Calculated properties

| Formula | Space group | System | Method | Remark | Result | expt. |
|---|---|---|---|---|---|---|
| orthorhombic V11Ir | Immm, orthorhombic | - | HSE | - | formation energy -0.2 eV per atom | - |
| monoclinic ordered Al1.5Ga0.5Se3 | Cm, monoclinic | (001) biaxial strain, ε = -1.5% | PET-OMAD-S (machine-learned potential) | - | volume 27 Å³ per atom | - |
| tetragonal Cu5PtNi2 | I4/mmm, tetragonal | - | HSE | without LO-TO splitting | highest zone-center phonon frequency 256 cm⁻¹ | - |
| tetragonal CBrN | P4/nmm, tetragonal | pressurized to 1 GPa | PET-OMAD-S+D3(BJ) (machine-learned potential) | - | volume 19 Å³ per atom | - |
| triclinic C9H4Cl3IO | P-1, triclinic | pressurized to 1.5 GPa | r2SCAN+D3(BJ) | - | volume 14 Å³ per atom | C9H4Cl3IO (P-1) at ambient pressure: volume 15.76 Å³/atom (296 K, diffraction) |
| cubic V7AlN2 | Fm-3m, cubic | - | r²SCAN | - | density 5.701 g/cm³; mean distance to the nearest neighbour 2.119 Å; lattice constant a 7.827 Å; mean distance from the V site to its first shell of neighbours 2.362 Å | - |
| V6CuTeSe | P-6 | - | HSE | - | volume 14 Å³ per atom | - |
| rhombohedral Cd5SSeTe3 | R3m, rhombohedral | - | r²SCAN | - | formation energy -0.6 eV per atom | - |
| cubic ReFeCoGe | F-43m, cubic | - | MACE-MPA-0 (machine-learned potential) | without LO-TO splitting | highest zone-center phonon frequency 180 cm⁻¹ | - |
| orthorhombic TaW7 | Cmmm, orthorhombic | - | WC | - | density of states within about 0.2 eV of the Fermi level 0.404 states/eV per atom | - |
| rock-salt nickelous oxide | - | (001) biaxial strain, ε_∥ = +1.6%, ε_⊥ = 0 | GGA-PBEsol | not the ground state | density of states within about 0.2 eV of the Fermi level 0.856 states/eV per atom; mean Fermi velocity 3.433 10⁵ m/s; spin polarisation near the Fermi level -18.48 %; largest spin moment on one atom 1.079 μB | unstrained NiO (Fm-3m): ordered moment 1.9 μB (for Ni) |
| TiPt2S2Se4 | Cm | - | r2SCAN+D3(BJ) | - | mean electron effective mass 0.54 electron masses | - |
| rhombohedral OsP6O12 | R-3, rhombohedral | - | r2SCAN+D3(BJ) | - | density 3.513 g/cm³; mean distance to the nearest neighbour 1.629 Å; lattice constant a 10.14 Å; lattice constant c 9.040 Å; mean distance from the P site to its 7 nearest neighbours 2.433 Å | - |
| V2Al | I4/mmm | - | LDA | - | density of states within about 0.2 eV of the Fermi level 0.930 states/eV per atom; mean Fermi velocity 2.765 10⁵ m/s | - |
| monoclinic In4MgS3 | P2/c, monoclinic | - | PET-OMAD-S (machine-learned potential) | without LO-TO splitting | highest zone-center phonon frequency 234 cm⁻¹ | - |
| MnGa2BiO8 | Cmmm | - | GGA-PBEsol | without LO-TO splitting | highest zone-center phonon frequency 728 cm⁻¹ | - |
| C4H8N2S2 | C2/c | at 2 GPa | r2SCAN+rVV10 | - | volume 8 Å³ per atom | C4H8N2S2 (C2/c) at ambient pressure: volume 9.57 Å³/atom (273 K, diffraction) |
| trigonal Hf2CN4 | P-3m1, trigonal | (0001) biaxial strain, ε_∥ = +3%, ε_⊥ = 0 | SCAN+rVV10 | - | calculated band gap 2.6 eV | - |
| Ti4N5 | I4/m | - | r²SCAN | - | density of states within about 0.2 eV of the Fermi level 0.230 states/eV per atom | - |
| Sc4RuAu2Ga | R-3m | - | HSE | - | density of states within about 0.2 eV of the Fermi level 0.473 states/eV per atom; shear modulus (Hill average) 39.58 GPa; Young's modulus (Hill average) 106.4 GPa; elastic constant C11 177.2 GPa; elastic constant C12 91.02 GPa; elastic constant C13 71.71 GPa | - |
| tetragonal Au2ZnGa3 | P42/mcm, tetragonal | - | GGA-PBEsol | - | formation energy -0.2 eV per atom | - |
| K2ZnCoH6 | P-3m1 | - | GGA-PBEsol | - | formation energy -0.2 eV per atom | - |
| orthorhombic LiSb3O4Cl2 | Amm2, orthorhombic | - | HSE | - | lattice constant a 5.282 Å; lattice constant b 5.291 Å; lattice constant c 11.82 Å; density 5.096 g/cm³; mean distance to the nearest neighbour 2.313 Å | - |
| Ni5SnSb | P4/mmm | - | GGA-PBEsol | - | volume 14 Å³ per atom | - |